InHfBr3F2 (Cm) | derived from G₀W₀@r2SCAN | computed QP gap at the G0W0 level: 4.66 eV
antifluorite Mg2Si | derived from G₀W₀@r2SCAN | computed QP gap at the G0W0 level: 0.77 eV; vs lab value: band gap 0.77 eV (antifluorite, 0 K)
rhombohedral GeSe | derived from G₀W₀@r2SCAN | computed QP gap at the G0W0 level: 0.64 eV; vs lab value: GeSe (Pnma): band gap 1.0 eV (single crystal, optical absorption)
trigonal SrGaSnH (P3m1, trigonal) | derived from G₀W₀@r2SCAN | computed QP gap at the G0W0 level: 1.04 eV
trigonal Nb3TeBr7 (P3m1, trigonal) | derived from G₀W₀@r2SCAN | computed QP gap at the G0W0 level: 1.48 eV
CrVO4-type InPO4 | derived from G₀W₀@r2SCAN | computed QP gap at the G0W0 level: 5.64 eV; vs lab value: band gap 4.5 eV (orthorhombic)
K2UO4 (I4/mmm) | G₀W₀@r2SCAN | computed QP gap at the G0W0 level: 5.00 eV
rhombohedral Ge2TeSe (R-3m, rhombohedral), gap: G0W0, wavelength: 1064, thickness: 500 | derived from G₀W₀@r2SCAN | computed QP gap at the G0W0 level: 0.48 eV
β-TeI | derived from G₀W₀@r2SCAN | computed QP gap at the G0W0 level: 1.41 eV; vs lab value: band gap 0.78 eV (β, single crystal, thermal gap from conductivity, electrical conductivity vs temperature)
monoclinic GeP | derived from G₀W₀@r2SCAN | computed QP gap at the G0W0 level: 1.21 eV; vs lab value: band gap 0.9 eV
orthorhombic Sn2TeSe (Pmn2_1, orthorhombic) | derived from G₀W₀@r2SCAN | computed QP gap at the G0W0 level: 0.88 eV
monoclinic HfGeAs2Te6 (Cm, monoclinic), gap: G0W0, wavelength: 1064, thickness: 500 | derived from G₀W₀@r2SCAN | computed QP gap at the G0W0 level: 0.56 eV
hexagonal NaNbTe2 (P-6m2, hexagonal) | derived from G₀W₀@r2SCAN | computed QP gap at the G0W0 level: 0.65 eV